Crystal & Space group & System & Functional & Remark & Result & lab value \\
\hline
TiZrCN & #123 & - & optB88-vdW & - & ΔEf -1.6 eV/atom & - \\
Nb4Co & Ibam & - & MACE-MPA-0 (machine-learned potential) & without LO-TO splitting & highest phonon wavenumber at q = 0 (without LO–TO splitting) 285 cm-1 & - \\
Re₃Ir & #221 & at the lattice parameters of Mn₃Ir & r2SCAN+SOC & - & near-Fermi-level density of states (DOS, window half-width ≈ 0.2 eV) 0.717 states/eV per atom & - \\
NbMoSe₄ & #164 & - & GFN1-xTB (tight binding) & doubtful: it relaxed to a cell whose proportions differ from the given one's by over 8% & near-Fermi-level density of states (DOS, window half-width ≈ 0.4 eV) 0.555 states/eV per atom & - \\
hafnium germanate & #65 & under biaxial strain of -2.4% in the (100) plane & WC & - & average volume per atom 11 A^3/atom & unstrained HfGeO4 (I41/a): volume = 10.34 Å³/atom (diffraction) \\
Hf₂Ni₄ZnAl & #164 & - & SevenNet-0 (machine-learned potential) & without LO-TO splitting & highest phonon wavenumber at q = 0 (without LO–TO splitting) 308 cm-1 & - \\
D03 trimanganese silicide & - & -1% strain applied along the [111] axis & PBEsol+DMFT & - & largest long-lived d-shell local moment in the paramagnetic state 2.196 μ_B; max. instantaneous d moment 2.681 μ_B & - \\
cobalt oxyfluoride & #92 & - & DFT-PBEsol & not the ground state & near-Fermi-level density of states (DOS, window half-width ≈ 0.4 eV) 0.732 states/eV per atom; degree of spin polarisation around EF -31.43 %; maximum atom-resolved spin moment 1.561 μ_B & - \\
Ge₂S₃H₂ & #148 & under 6 GPa & HSE06+D3 & - & lattice constant a 8.970 Å; cell parameter along the c axis 20.06 Å; theoretical density 3.471 g/cm^3; average distance from each atom to its closest neighbor 1.800 Å; min. H–1NN distance 1.492 Å; distance from H to its farthest first-shell neighbor 1.517 Å & - \\
Lu₄Co₂Sn₅ & #12 & - & MACE-MPA-0 (machine-learned potential) & - & lowest optical-branch frequency at the BZ center (negative for an imaginary mode) 42.00 cm-1 & - \\
YHfNi₂ & #123 & - & DFT-PBEsol & - & average volume per atom 17 A^3/atom & - \\
Co₅PtNi₂ & #139 & - & AM05 & - & near-Fermi-level density of states (DOS, window half-width ≈ 0.2 eV) 1.136 states/eV per atom; degree of spin polarisation around EF -72.38 %; maximum atom-resolved spin moment 1.682 μ_B & - \\
Ga₃AlTeSe₃ & #156 & under 4 GPa & HSE06+D3 & - & ΔV/V0 -10.89 % & - \\
hafnium titanate & #6 & - & MACE-MPA-0 (machine-learned potential) & - & Voigt–Reuss–Hill shear modulus 60.78 GPa; VRH Young's modulus 162.9 GPa; Poisson's ratio (Hill) 0.340; polycrystalline longitudinal sound velocity 5.723 km s⁻¹; shear sound speed (polycrystalline) 2.819 km s⁻¹; θD^el 430.2 K & - \\
Zr₃TiAs₄ & #156 & - & DFT (LDA) & - & theoretical VBM–CBM gap 0.0 eV & - \\
RbCrS₂O₈ & #147 & - & LC-ωPBE & - & maximum atom-resolved spin moment 2.827 μ_B & - \\
As₈O₈Te₃S & #123 & - & DFT-PBEsol & - & theoretical density 6.352 g/cm^3; average distance from each atom to its closest neighbor 2.298 Å; lattice constant a 5.106 Å; cell parameter along the c axis 11.45 Å; mean distance d_avg of the 4 nearest atoms from the As site 2.117 Å & - \\
oxammite (C₂H₁₀N₂O₅) & - & under 8 GPa & DD-RSH-CAM & - & theoretical VBM–CBM gap 7.5 eV & - \\
2H-tungsten telluride & - & - & DFT-HSE06 & - & median optical transition energy 4.124 eV & - \\
Pd₄SnSb & #99 & - & DFT-HSE06 & - & near-Fermi-level density of states (DOS, window half-width ≈ 0.2 eV) 0.339 states/eV per atom & - \\
TaHf7 & I4/mmm & on the lattice of TaNb7 & rev-vdW-DF2 & - & near-Fermi-level density of states (DOS, window half-width ≈ 0.2 eV) 1.275 states/eV per atom & - \\
RbBrI₆ & #12 & at the lattice parameters of CsBrI₆ & DFT-HSE06 & doubtful: the step to a band edge, which was taken from another method's bands, may not hold here & theoretical Eg (direct) 1.816 eV & - \\
scandium thiophosphate & #2 & - & rev-vdW-DF2 & - & electron effective mass m* 0.91 m_e & - \\
TaNbAl6 & Cmmm & - & DFT-PBEsol & - & average volume per atom 16 A^3/atom & - \\
BaInVF₆ & #149 & - & DFT-HSE06 & - & theoretical density 3.780 g/cm^3; average distance from each atom to its closest neighbor 2.125 Å; lattice constant a 6.225 Å; cell parameter along the c axis 5.460 Å; mean distance d_avg of the 6 nearest atoms from the Ba site 2.571 Å & - \\
Ti3Ag3Au & Cmmm & - & DFT-r2SCAN & - & theoretical VBM–CBM gap 0.0 eV & - \\
Ba₂HfGeO₆ & #123 & - & vdW-DF-C09 & - & average volume per atom 13 A^3/atom & - \\
Li2MnCl4 & I-42m & spins parallel & DFT-r2SCAN & - & maximum atom-resolved spin moment 4.278 μ_B & - \\
Zr3TiSe2Te6 & P2/m & - & rev-vdW-DF2 & - & average volume per atom 28 A^3/atom & - \\
C10H8Cl2CuI2N2 & P-1 & +0.5% uniaxial strain along [100] & HSE06+D3(BJ) & - & maximum atom-resolved spin moment 0.672 μ_B & - \\
Ga4B3As7 & R3m & -1% biaxial strain in the (0001) plane & DFT-HSE06 & - & theoretical VBM–CBM gap 1.1 eV & - \\
PdCu₂Li₂ & #166 & - & r2SCAN+D3(BJ) & - & ΔEf -0.2 eV/atom & - \\